zinc-blende AlAs (F4̄3m) by LAK -> V/N 23.5 Å³ per atom [experiment: volume 22.67 Å³/atom (diffraction)]
B3N2As (I-4m2), -1.2% uniaxial strain along [001] by PET-OMAD-S (machine-learned potential) -> V/N 8.1 Å³ per atom
MoAl (Pmma) by HSE06 hybrid DFT -> V/N 15.0 Å³ per atom
Fr₂Na₃ICl₄ (Cm) by DFT (PBEsol) -> V/N 32.7 Å³ per atom